ilmenite zinc metastannate / HSE06@PBE / calculated E_gap: 2.98 eV [experiment: band gap 3.7 eV (powder, optical absorption)]
sulvanite copper niobium sulfide (P-43m, no. 215) / GGA-PBE / calculated widest band gap in the vicinity of the Fermi level: 1.682 eV / calculated HOMO-LUMO gap: 1.682 eV
bcc tantalum metal / GGA-PBE / mean atomic volume: 18.3 Å3/atom [experiment: volume 18.01 Å³/atom (diffraction)]
orthorhombic SnSiO4 (C2221, no. 20), substitutional Ta on the Sn site, 1 out of 4 / GGA-PBEsol / length of lattice vector a: 7.544 Å / unit cell dimension b: 7.455 Å / c-axis lattice parameter: 7.488 Å / avg. dopant–NN distance (4 neighbors): 1.849 Å / change in average atomic volume: 7.974 %
monoclinic Si4SnGe3 (P21/m, no. 11) / SCAN / calculated E_gap: 0.62 eV
tetragonal PtBi2 (platinum dibismuthide) (I4/mmm, no. 139), (100) slab, film thickness 5.1 Å / GGA-PBEsol / average DOS within approximately ±0.2 eV of the Fermi level: 0.538 states/eV per atom
Pt (platinum) / GGA-PBEsol / length of lattice vector a: 3.918 Å / mass density: 21.55 g/cm3 / average distance from each atom to its closest neighbor: 2.770 Å / Pt–neighbour distance averaged over the 12 closest atoms: 2.770 Å [experiment: a = 3.915 Å (fcc, 291 K), density 21.45 g/cm³ (pure)]
cubic Ir2P (diiridium phosphide) (Fm-3m, no. 225), (111) slab, film thickness 9.7 Å / LDA / average DOS within approximately ±0.2 eV of the Fermi level: 0.351 states/eV per atom
TiCo (Pm-3m), (110) surface, 12.5 Å film / GGA-PBEsol / DOS spin polarization near EF: 21.67 % / maximum atom-resolved spin moment: 0.732 μ_B
trigonal selenium, substitutional Sb impurity, 1 out of 27 / PBE+D3(BJ) / length of lattice vector a: 4.066 Å / c-axis lattice parameter: 5.158 Å / avg. dopant–NN distance (2 neighbors): 2.678 Å / change in average atomic volume: 0.764 %
PtPdSi2 (Pmn21), (100) surface, 3.5 Å film / GGA-PBEsol / electron work function: 4.91 eV
IrO2 (iridium dioxide), thin film exposing the (100) face, around 11 angstroms thick, outermost oxygen swapped out for selenium / r²SCAN+SOC / average DOS within approximately ±0.2 eV of the Fermi level: 0.611 states/eV per atom